Crystal  Symmetry  experiment  Method  Cell volume per atom [Å3/atom]
orthorhombic Na₂AgMnF₈  Cmmm, orthorhombic  -  r2SCAN+U  13.5
monoclinic C₈H₆ClN₂S₂  P2₁, monoclinic  -  r2SCAN+rVV10  11.6
tetragonal YSc₂Ag  P4mm, tetragonal  -  r2SCAN meta-GGA  24.7
tetragonal Hf₂PdSi₂  P4/mbm, tetragonal  -  r2SCAN meta-GGA  16.4
tetragonal dipotassium hexafluorostannate  P4₂/mnm, tetragonal  -  r2SCAN meta-GGA  19.0
RbK3O(NO2)2  Immm  -  r2SCAN meta-GGA  20.0
Tc2O3F2  P-1  -  r2SCAN meta-GGA  11.7
triclinic CuICl₂  P1̄, triclinic  -  r2SCAN+rVV10  27.2
triclinic Cu₁₃As₂  P1̄, triclinic  -  r2SCAN meta-GGA  12.2
tetragonal Mg₃AgIn₁₂  P4/mmm, tetragonal  -  r2SCAN meta-GGA  24.1
monoclinic CrRhBr₆  C2, monoclinic  -  r2SCAN+U+rVV10  26.2
trigonal CsFeAlH₆  P312, trigonal  -  r2SCAN meta-GGA  11.7
monoclinic Ca₃Au₄Zn₇  C2/m, monoclinic  -  r2SCAN meta-GGA  18.9
cubic Bi₃ReO₈  I2₁3, cubic  -  r2SCAN meta-GGA  16.2
monoclinic VBrCl₃  P2₁/m, monoclinic  -  r2SCAN+U+rVV10  29.6
monazite-type anhydrous calcium sulfate  P2₁/c, monoclinic  CaSO4 (Cmcm): volume 12.73 Å³/atom (diffraction)  r2SCAN meta-GGA  11.9
Ca3LaNi8  R3m  -  r2SCAN meta-GGA  15.3
triclinic C₁₄H₁₆S₄  P1̄, triclinic  volume 10.52 Å³/atom (293 K, diffraction)  r2SCAN+rVV10  9.8
tetragonal SrSbS₂F  P4/nmm, tetragonal  -  r2SCAN+rVV10  21.6
tetragonal NaIn₅Se₈  P4̄2m, tetragonal  -  r2SCAN+rVV10  29.9
Bi2PdNpO8  C2/m  -  r2SCAN meta-GGA  14.9
Mg2NbPt3  P4/mmm  -  r2SCAN meta-GGA  15.7
CsCoScF6  C2/m  -  r2SCAN+U  16.9
Mg3PdCu2  P-3m1  -  r2SCAN meta-GGA  15.4